Calculated properties

LDA predicts that ZnAu3 (Pm-3m) has a bulk modulus of 178 GPa. optB88-vdW gives Ga4PAs3 (P-43m) a volume of 23.3 Å³/atom. PBE predicts that MoW3C4 (Amm2) (uniaxial [100] strain of +0.75%) has a longest distance from W to its first shell of neighbours of 2.211 Å and a mean transverse strain of -0.159 %. PET-OMat-S (machine-learned potential) gives PtSrAs (P6_3/mmc) a volume of 24.2 Å³/atom. PET-OMat-S (machine-learned potential) gives ferroelectric LiNbO3 (R3c) (+3% biaxial strain in the (11-20) plane, other dimensions held) an energy relative to the unstrained cell of 13.89 meV/atom and a mean in-plane stress, positive in tension of 6.159 GPa. PBEsol predicts that NbPb2ScO6 (Pmm2) (under biaxial strain of -3% in the (010) plane) has a volume of 13.1 Å³/atom. PET-OMat-S (machine-learned potential) predicts that RuSrNO2 (P4/mmm) has a lowest optical phonon at the zone centre (negative if imaginary) of -33.18 cm⁻¹. PBEsol gives tetragonal ReCsO4 (I4_1/amd) (remark: doubtful) a hole mass (harmonic mean over directions) of 3.518 m_e. HSEsol gives a two-dimensional crystal of GeSe (ε_biax = -1.5% in plane) a calculated band gap of 0.96 eV. SevenNet-l3i5 (machine-learned potential) gives Ru2Ta4C3N3 (P-62m) an elastic constant C44 of 55.02 GPa. PBEsol predicts that CrLu2CaO6 (R-3) has a formation energy of -2.89 eV/atom. PET-MAD-S 1.6+D3(BJ) (machine-learned potential) predicts that cubic Na3PS4 (uniaxial [111] strain of +3%) has a volume of 20.5 Å³/atom. Measurements on unstrained Na3PS4 (P-421c) find a volume of 21.44 Å³/atom (300 K, diffraction). PBE predicts that wurtzite CdTe ([0001]–[1-100] shear strain: +0.75%) has an energy relative to the unstrained cell of 0.071 meV/atom and a shear stress of 0.085 GPa. PW91 predicts that LaGa2 (P6/mmm) has a volume of 24.2 Å³/atom. In the lab, LaGa2 (P6/mmm) shows a volume of 23.71 Å³/atom (diffraction). PBE predicts that cubic NbN (fixed ZrN cell) has an elastic constant C44 of 63.70 GPa, a Poisson's ratio (Hill average) of 0.296, a longitudinal speed of sound in a polycrystal of 6.249 km/s, a transverse speed of sound in a polycrystal of 3.366 km/s and an elastic Debye temperature of 486.9 K. In the lab, unstrained NbN (Fm-3m) shows a C44 of 117 GPa (295 K, neutron scattering), a Poisson's ratio of 0.26 (sound velocity) and a Debye temperature of 363 K (calorimetric, heat capacity). In the lab, unstrained NbN (hexagonal epsilon-NbN, P63/mmc) shows a longitudinal speed of sound of 8.77 km/s (ceramic, 300 K, ultrasonic interferometry) and a transverse speed of sound of 4.91 km/s (ceramic, 300 K, ultrasonic interferometry). PBE+D3(BJ) gives ReWS4 (Cm) (under biaxial strain of +3% in the (100) plane) (remark: doubtful: the average over energy may be far from the value at the Fermi level itself, and can even change the other way) a density of states within about 0.2 eV of the Fermi level of 0.507 states/eV per atom. PBE gives Si2CO6 (C222) a mean electron effective mass of 0.55 m_e. r2SCAN+D3(BJ) gives SnPtSe4 (P2/m) (+0.5% biaxial strain in the (100) plane) an energy relative to the unstrained cell of 0.538 meV/atom and a mean in-plane stress, positive in tension of 0.738 GPa. PBEsol gives IrRu3 (P-3m1) (under biaxial strain of -1% in the (11-20) plane) a density of states within about 0.2 eV of the Fermi level of 0.786 states/eV per atom, an energy relative to the unstrained cell of 6.797 meV/atom and a mean in-plane stress, positive in tension of -7.891 GPa. PBE+U gives Ru2CoP2O10 (P2_1/c) a calculated gap between filled and empty bands at the mesh's k-points, which can be wider than the band gap (0 if under 0.1 eV) of 0.00 eV. vdW-DF-cx predicts that CdI2-type HfS2 has a bulk modulus of 39 GPa. In the lab, it shows a bulk modulus of 31.9 GPa. r²SCAN gives CdMn5Te (P4/mmm) (remark: doubtful: it includes the strain energy of another functional's geometry) a formation energy of 0.17 eV/atom. PBE gives Si3N4 (I-43d) (on the lattice of Ge3N4) a calculated band gap of 2.51 eV. In experiments on unstrained Si3N4 (amorphous), the band gap is 5.0 eV (stoichiometric). LDA gives Hf4CN3 (Pm-3m) a density of states within about 0.2 eV of the Fermi level of 0.271 states/eV per atom.